Ba4 Cu2 O9 Sc2 (space group No. 69) / DFT (r2SCAN) / E<sub>form</sub> -2.70 eV/atom
Ge1 Mn2 V1 (space group No. 225) / DFT (r2SCAN) / bulk modulus B<sub>0</sub> 109 GPa
BaMg17Zn18Se18S18 (space group P3m1), (11-20) surface / DFT (r2SCAN) (remark: perhaps lowered by a distortion) / specific surface energy 0.47 J/m²
pyrochlore Gd<sub>2</sub>Sn<sub>2</sub>O<sub>7</sub> / HSE06, on the structure from r2SCAN / high-frequency dielectric constant (HSE06) 3.93
Pt1 S1 (space group No. 131), neutral Pt vacancy (V<sub>Pt</sub>) / r2SCAN with the RPA's correction / RPA-corrected E<sub>f</sub>(V_Pt) 2.87 eV
Ga4 Hg1 Sb4 Te1 (space group No. 160) / hybrid DFT (HSE06) / net magnetic moment μ 0.00 μB per atom
(110)-oriented Cu7 Sb1 surface (space group No. 11) / DFT (r2SCAN) / specific surface energy 0.79 J/m²
HfO2 (space group Pca21), Se on Hf's site / the study of a defect in HSE06 (with r2SCAN's lattice and size correction) / donor ionisation energy E<sub>C</sub> − E<sub>D</sub> calculated with HSE06 4.83 eV / defect acceptor charge transition level (CTL) relative to E<sub>V</sub> from the HSE06 hybrid functional 3.60 eV / min(E<sub>T</sub> − E<sub>V</sub>, E<sub>C</sub> − E<sub>T</sub>) for the deepest defect level in HSE06 2.49 eV
Cd4 S3 Se1 (space group No. 31), interstitial Al (Al<sub>i</sub>) / r2SCAN+rVV10 / ΔV on adding one Al atom 27.3 Å³ / difference in total cell magnetic moment (with minus without one interstitial Al atom) 0.00 μ_B
Cu2 Nb8 O21 (space group No. 12) / DFT (r2SCAN) / V/N 11.0 A^3/atom; vs observed: volume 10.94 Å³/atom (223 K, diffraction)
C2 O6 Ti1 (space group No. 14), no spin / DFT (r2SCAN) / calculated VBM–CBM gap 2.43 eV
14H-SiC / hybrid DFT (HSE06) / calculated VBM–CBM gap 2.69 eV; vs observed: SiC (4H, P63mc): band gap 3.3 eV
Cr2 F12 Mg1 (space group No. 2) / r2SCAN+U+rVV10 / volumetric mass density 3.35 g/cc / energy relative to the most stable decomposition products -3 meV per atom
Nb8 O32 Y7 Zr1 (space group No. 1) / r2SCANh / volumetric mass density 5.65 g/cc / energy relative to the most stable decomposition products 18 meV per atom
In3GeO6 (space group Cmc21) / DFT (r2SCAN) / elongation of the equilibrium crystal shape 1.03 / flatness of the crystal's equilibrium form 1.04 / proportion of the equilibrium particle surface occupied by the dominant facet type 55 % / weighted surface energy γ̄ (Wulff shape) 0.461 J/m² / 5 nm particle formation energy -1.621 eV/atom / sphericity of the Wulff shape 0.92
(110)-oriented half-Heusler LiZnN surface / r2SCAN+rVV10 (remark: a learned potential puts a cut that couldn't be used 0.14 J/m² lower) / χ (semilocal DFT) 2.79 eV / ionisation potential from a semi-local functional 3.85 eV
Ta6V7 (space group R-3m) / DFT (r2SCAN) / bulk modulus B<sub>0</sub> 208 GPa
InGa2AlO6 (space group C2/c), interstitial Cu / the study of a defect (r2SCAN, against HSE06's band edges) / energy of formation of the defect with the Fermi energy at the gap centre, in the growth limit that favours it 1.55 eV / midgap interstitial formation energy E<sub>form</sub> relative to the elemental phase 1.55 eV
V8O15 (space group P-1) / r2SCAN+U / net magnetic moment μ 0.43 μB per atom
P2Te3 (space group R-3m) / r2SCAN+D4 / elongation of the equilibrium crystal shape 1 / flatness of the crystal's equilibrium form 1.23 / weighted surface energy γ̄ (Wulff shape) 0.15 J/m² / 5 nm particle formation energy 0.229 eV/atom
Rh1 Sr3 Zn3 (space group No. 12) / DFT (r2SCAN) / volumetric mass density 4.91 g/cc / energy relative to the most stable decomposition products 19 meV per atom / E<sub>coh</sub> 2.47 eV/atom / D(E<sub>F</sub>) 0.62 per eV per atom
Ag1 Li7 Mg48 O64 Sc8 (space group No. 139) / DFT (r2SCAN) / net magnetic moment μ 0.00 μB per atom
Cd1 Ge1 In2 N4 (space group No. 121) / a search for surface states (r2SCAN+rVV10) (remark: may differ on a face or cut of like energy) / calculated in-gap extent of unoccupied surface states below the bulk CBM 0.00 eV / calculated extension of filled surface states into the gap from the valence band edge 0.15 eV / calculated total extent of surface states into the band gap 0.15 eV
Sb3 Y5 (space group No. 193) / DFT (r2SCAN) / shear modulus μ 41 GPa / elastic modulus (E) 103 GPa